Simulation summary

TaWMo2Se8 (Pmm2), neutral Se vacancy (site 1 of 4), 24-atom cell, from the pure elements
functional: PET-OMAD-S (machine-learned potential)
remark: doubtful: it includes the strain energy of another functional's geometry
defect formation energy: 3.11 eV

WAs2 (C2/m)
functional: PBE
volume: 17.3 Å³ per atom

intermetallic CoPt2Ni (Pmmm)
functional: AM05
net moment: 0.84 μB per atom

titanium tin oxide (TiSn3O8) (Cmmm), neutral vacancy on the Sn sublattice (site 2 of 2), 24-atom cell
functional: B3LYP
computed widest gap near the Fermi level: 2.423 eV
computed gap between filled and empty levels: 0.000 eV

AsGa3Sb2 (P3m1), neutral Sb interstitial, 24-atom cell
functional: PBE
density of states within about 0.4 eV of the Fermi level: 0.144 states/eV per atom

BiSb3Te6 (Cm), neutral vacancy on the Te sublattice (site 2 of 6), 30-atom cell, from the pure elements
functional: r2SCAN
remark: doubtful: it includes the strain energy of another functional's geometry
defect formation energy: 1.47 eV

GeMg2N4Si (Pc), neutral Si-on-Ge antisite defect, 32-atom cell, from the pure elements
functional: PBE
remark: doubtful: it includes the strain energy of another functional's geometry
defect formation energy: -2.40 eV

C40 vanadium disilicide, (0001) face, 6.4 Å film
functional: PET-OMat-S (machine-learned potential)
surface energy: 1.99 J/m²

Ge5Si (Cm), In at the Ge position (next to 2 Ge and 2 Si), under +1% of biaxial strain in the (001) plane, 1 in 25
functional: PBEsol
lattice constant a: 6.912 Å
lattice constant b: 12.09 Å
lattice constant c: 4.036 Å
mean distance from the doped site to its 4 nearest neighbours: 2.562 Å
change in volume per atom: 0.788 %

Ga2TeSe (R3m), sheet, 1 layer
functional: r2SCAN
remark: doubtful: it includes the strain energy of another functional's geometry
energy of formation: -0.53 eV per atom

KTlO (C2/m)
functional: PBEsol
volume: 23.0 Å³ per atom
observed: volume = 23.41 Å³/atom (diffraction)

HT-lithium cobaltate, neutral H interstitial, 28-atom cell
functional: WC
computed widest gap near the Fermi level: 0.706 eV
computed gap between filled and empty levels: 0.000 eV

ordered KCl0.5Br0.5 (P4/mmm)
functional: PET-OMat-S (machine-learned potential)
energy of formation: -1.98 eV per atom

cadmium mercury sulfide (Cd5HgS6) (Pm)
functional: r2SCAN
lattice constant a: 7.214 Å
lattice constant b: 4.169 Å
lattice constant c: 10.20 Å

tetragonal Fe2As (P4/nmm)
functional: PBE
lattice constant a: 3.669 Å
lattice constant c: 5.786 Å
density: 7.955 g/cm³
mean distance to the nearest neighbour: 2.405 Å
shortest distance between two atoms: 2.393 Å
observed: a = 3.634, c = 5.985 Å (Cu2Sb type)

indium gallium aluminum arsenide (InGaAlAs3) (P3m1), (11-20) face, 6.2 Å film
functional: r2SCAN
electron affinity: 4.69 eV

intermetallic MgYLu (C2)
functional: PBE
volume: 28.8 Å³ per atom

ordered Sn0.0625Si0.4375Ge0.5 (Pm), neutral vacancy on the Ge sublattice (site 5 of 8), 32-atom cell, from the pure elements
functional: PBEsol
defect formation energy: 2.32 eV

intermetallic AuAg (P-6m2)
functional: EAM (force field)
volume: 16.8 Å³ per atom

Mo2SSe3Te4W2, freestanding sheet
functional: r2SCAN
energy of mixing from WMoS2Te2 and WMoSe2Te2 as such sheets: -1.538 meV/atom

MnFe2Co6Si3 (I4/mmm), neutral Co vacancy (next to 4 Fe and 4 Si), 24-atom cell
functional: PBE
mean outward shift of the defect site's first shell of neighbours: -0.083 Å
largest shift of a host atom: 0.124 Å

cotunnite-type zirconium oxide
functional: SevenNet-l3i5 (machine-learned potential)
energy of formation: -3.25 eV per atom
observed: ZrO2 (phase not stated): formation enthalpy = -1101 kJ/mol (298 K)

intermetallic Au2In3Sn (R3m)
functional: PBEsol
density of states within about 0.2 eV of the Fermi level: 0.358 states/eV per atom

ZrSnS4 (P2/m)
functional: r²SCAN+D3(BJ)
lattice constant a: 5.896 Å
lattice constant b: 3.654 Å
lattice constant c: 6.411 Å
density: 4.068 g/cm³
mean distance to the nearest neighbour: 2.553 Å
β of the conventional cell: 91.54 °

Ga4S2SeTe (Cm)
functional: LDA
remark: doubtful: it includes the strain energy of another functional's geometry
energy of formation: -0.54 eV per atom

TiS2 (titanium(IV) sulfide) (I41/amd), neutral S interstitial, 24-atom cell, S-rich
functional: PBEsol
defect formation energy: 1.14 eV

BF4InTe (F-43m)
functional: r²SCAN+SOC
remark: doubtful: it includes the strain energy of another functional's geometry
energy of formation: -2.12 eV per atom

intermetallic CoPdNi (P3m1), (11-20) face, 6.5 Å film
functional: PBEsol
work function: 4.63 eV

C4Si3Ti (P3m1), (11-20) face, 7.8 Å film
functional: HSE06
computed smallest direct gap: 1.634 eV

Ge3Si3C2 (R3m), As substituting for Si (next to 3 C and 1 Si), 1 in 12
functional: PBE
substitution energy: 0.94 eV

CdSeTeZn (Cm)
functional: HSE06@PBE
computed band gap: 0.97 eV

3R-zirconium(II) chloride, freestanding sheet, 1 layer
functional: HSE06@PBE
computed smallest direct gap: 2.220 eV